Simulation summary

Crystal  Symmetry  Theory  Remark  Result  expt.
Ni2SnTe2Se  No. 4  r²SCAN  -  heat of formation -0.2 eV per atom  -
Ti5Sn2B8  No. 164  r²SCAN  -  atomic volume 11 Å³/atom  -
MoSi2P4  R3m  r²SCAN  -  heat of formation -0.4 eV per atom  -
tin  No. 206  r²SCAN+rVV10  -  atomic volume 32 Å³/atom  Sn (I41/amd): volume 27.05 Å³/atom (diffraction)
Ba3PN  Pnma  r²SCAN  -  magnetic moment 0.0 μB/atom  -
CsMgSb  No. 129  r²SCANh  -  magnetic moment 0.0 μB/atom  -
MnRhB2(111) slab  No. 38  r²SCAN  -  surface energy 1.8 J m⁻²  -
ScCo3Al6Si2(11-21) slab  No. 191  r²SCAN  perhaps lowered by a distortion  surface energy 1.1 J m⁻²  -